Task: estimate the r2SCAN result for RuMo2V3 in #123.
Answer: density of states within about 0.2 eV of the Fermi level 0.652 states/eV per atom

Task: estimate the MACE-MPA-0 (machine-learned potential) result for ZrBi3Na3S8 in #166.
Answer: bulk modulus 36 GPa

Q: What does PET-OMat-S (machine-learned potential) give for a (100) slab of AlCo2Tb2 in #71 (6.0 Å film)?
A: The surface energy is 1.3 J/m2.

Task: estimate the LDA result for a (010) slab of NiCr4 in #69 (7.7 Å film).
Answer: density of states within about 0.2 eV of the Fermi level 1.179 states/eV per atom

Q: What does PBEsol give for a (0001) slab of InPt3 in #194 (6.9 Å film) (remark: doubtful)?
A: The density of states within about 0.2 eV of the Fermi level is 1.130 states/eV per atom.

Task: estimate the PBEsol result for the (110) surface of Ru2CoCuAl2 in P4/mmm (8.2 Å film).
Answer: mean distance to the nearest neighbour 2.486 Å, distance between the film's outermost nuclei 6.507 Å and shortest distance between two atoms 2.438 Å

Task: estimate the PET-OMat-S (machine-learned potential) result for a (110) slab of Bi4Y5S in #87 (6.8 Å film).
Answer: surface energy 0.7 J/m2

Task: estimate the PBEsol+DMFT result for a neutral Br vacancy in HfTiBr6 in P-31m (24-atom cell).
Answer: largest lasting moment of a d shell in the paramagnet 1.549 μB and largest instantaneous moment of a d shell 1.869 μB

Q: What does SCAN give for Pb substituting for In (next to 2 As and 2 P) in InGa3P2As2 in Pmm2 (1 in 4) (remark: doubtful: it includes the strain energy of another functional's geometry)?
A: The substitution energy is 1.7 eV.

Task: estimate the HSE06 result for Se-site Sb (site 4 of 5) in ordered Sn0.5Ge0.5S0.375Se0.625 in #6 (1 in 10) (remark: doubtful: it includes the strain energy of another functional's geometry).
Answer: substitution energy 1.9 eV

Task: estimate the HSE06 result for a (100) slab of CuIrBa in #12 (5.3 Å film).
Answer: density of states within about 0.2 eV of the Fermi level 0.361 states/eV per atom

Q: What does HSE06 give for a (11-20) slab of CrTaB4 in #191 (4.6 Å film) (remark: doubtful: the result may owe much to the strain of another method's geometry)?
A: The net magnetic moment is 0.3 μB/atom.

Q: What does PBEsol give for P substituting for O (2-fold site) in InSeO3F in P21/m (1 in 12)?
A: The net spin moment of the cell is 1 μB and the largest spin moment on one atom is 0.429 μB.

Task: estimate the r2SCAN+rVV10 result for Al2Ir6B in #225.
Answer: formation energy -0.4 eV/atom

Q: What does HSE06 give for Mg-site Fe in α-dimagnesium tricarbide (1 in 16)?
A: The theoretical widest gap near the Fermi level is 2.046 eV, the theoretical gap between filled and empty levels is 2.046 eV, the net spin moment of the cell is 4 μB and the largest spin moment on one atom is 3.431 μB.

Q: What does HISS give for a sheet of RhBr3 in C2/m (1 layer)?
A: The theoretical smallest direct gap is 3.672 eV and the hole mass (harmonic mean over directions) is 4.114 m_e.

Q: What does PBEsol give for orthorhombic perovskite NbSrO3?
A: The volume is 13 Å³/atom.
In experiments on it, the volume is 13.07 Å³/atom (diffraction).

Q: What does r2SCAN give for a (11-20) slab of AlIrBaO6 in #149 (7.6 Å film)?
A: The electron affinity is 5.8 eV.

Q: What does HSEsol give for BaAs3 in P21/c?
A: The theoretical band gap is 1.5 eV.

Task: estimate the HSE06 result for a neutral Si monovacancy in Co2Sc2Si in #12 (35-atom cell, from the pure elements) (remark: doubtful: it includes the strain energy of another functional's geometry).
Answer: formation energy 3.7 eV

Q: What does r2SCAN+D3(BJ)-ATM give for Sr2Ir in Fm-3m?
A: The density of states within about 0.2 eV of the Fermi level is 0.879 states/eV per atom and the mean Fermi velocity is 3.579 10⁵ m/s.

Q: What does rev-vdW-DF2 give for SnGaPdSc3 in #139?
A: The theoretical band gap is 0.0 eV.

Q: What does r2SCAN give for a neutral Rb interstitial in Rb2MnI6 in Fm-3m (36-atom cell, from the pure elements)?
A: The formation energy is -2.4 eV.

Q: What does LDA give for a (110) slab of ordered YIn0.2Al0.8 in #123 (10.1 Å film) (remark: doubtful: it includes the strain energy of another functional's geometry)?
A: The surface energy is 1.3 J/m2.